With PBE+D3(BJ), we obtain for tsumoite (BiTe) (-1% biaxial strain parallel to (0001)) a mean atomic volume of 33.2 Å³/atom. Measurements on unstrained BiTe (P-3m1) find a volume of 33.89 Å³/atom (diffraction).

With DFT-PBE, we obtain for CuO₂Zn (#187) a mean atomic volume of 11.5 Å³/atom.

With PET-MAD-S 1.6 (machine-learned potential), we obtain for PbFI (P4/nmm) a mean atomic volume of 27.2 Å³/atom. As measured, it has a volume of 26.33 Å³/atom (293 K, diffraction).

Calculations on Sn4C3Ge (P3m1) (+1% uniaxial strain along [1-100]) with rev-vdW-DF2 yield a mean atomic volume of 19.1 Å³/atom.

With DFT-PBE, we obtain for ordered Cd₀.₅Zn₀.₅O (#160) (+1% biaxial strain parallel to (0001)) a mean atomic volume of 14.8 Å³/atom.

With DFT-PBEsol, we obtain for Ge₂PdPt₂Si₂V (#6) a mean atomic volume of 15.1 Å³/atom.

With SCAN, we obtain for rock-salt CNb a mean atomic volume of 11.1 Å³/atom. When it is measured, the volume is 11.16 Å³/atom (diffraction).

Calculations on O₃SiZn (#155) (+1.5% axial strain in the [11-20] direction) with MACE-MPA-0 (machine-learned potential) yield a mean atomic volume of 9.2 Å³/atom. Experiment gives unstrained O3SiZn (C2/c) a volume of 11.05 Å³/atom (diffraction).

With DFT-PBE, we obtain for P₃Ru₂ (#194) a mean atomic volume of 15.4 Å³/atom.

With MACE-MPA-0 (machine-learned potential), we obtain for Ge₄Nb₃Sn (#25) a mean atomic volume of 20.6 Å³/atom.

With PET-MAD-S 1.6 (machine-learned potential), we obtain for Cd2TeSe (Cm) (+1.5% uniaxial strain along [010]) a mean atomic volume of 32.1 Å³/atom.

With DFT-PBEsol, we obtain for Ag (#225) a mean atomic volume of 16.6 Å³/atom. In experiments on Ag (Fm-3m), the volume is 17.06 Å³/atom (diffraction).

Calculations on Ni₃PdSi₄ (#6) with GFN1-xTB (tight binding) (remark: doubtful: it relaxed to a cell whose proportions differ from the given one's by over 8%) yield a mean atomic volume of 14.4 Å³/atom.

Calculations on ε-H₂Zr (#139) with PET-OMat-S (machine-learned potential) yield a mean atomic volume of 9.2 Å³/atom. When it is measured, the volume is 9.13 Å³/atom (diffraction).

With DFT-PBEsol, we obtain for Co2PtNi2 (R-3m) (+1.6% biaxial strain in the (0001) plane) a mean atomic volume of 11.9 Å³/atom.

Calculations on Cs3Bi (P63/mmc) with DFT-PBE yield a mean atomic volume of 54.4 Å³/atom.

Calculations on ordered Sn₀.₁₂₅Ge₀.₆₂₅Si₀.₂₅ (#160) with DFT (LDA) yield a mean atomic volume of 22.5 Å³/atom.

Calculations on ilmenite-type GeMgO₃ (at a pressure of 6 GPa) with PET-OMat-S (machine-learned potential) yield a mean atomic volume of 9.8 Å³/atom. Experiment gives GeMgO3 (R-3) at ambient pressure a volume of 9.67 Å³/atom (diffraction).

Calculations on O₂Ti(B) (#12) with DFT-PBEsol yield a mean atomic volume of 11.8 Å³/atom. In the lab, TiO2 (P42/mnm) shows a volume of 10.41 Å³/atom (diffraction).

With MACE-MPA-0 (machine-learned potential), we obtain for Bi2MnAlO6 (I4/m) a mean atomic volume of 11.7 Å³/atom.

With GFN1-xTB (tight binding), we obtain for W2SSe3 (Pmn21) (-0.75% biaxial strain in the (001) plane) a mean atomic volume of 18.1 Å³/atom.

Calculations on h-BN (P63/mmc) with optB88-vdW yield a mean atomic volume of 9.1 Å³/atom. As measured, it has a volume of 9.04 Å³/atom (diffraction).

Calculations on CdPbTe₂ (#187) (at a pressure of 1.5 GPa) with rev-vdW-DF2 yield a mean atomic volume of 38.9 Å³/atom.

Calculations on CeLaRu4 (F-43m) (at 4 GPa) with MACE-MPA-0 (machine-learned potential) yield a mean atomic volume of 18.0 Å³/atom.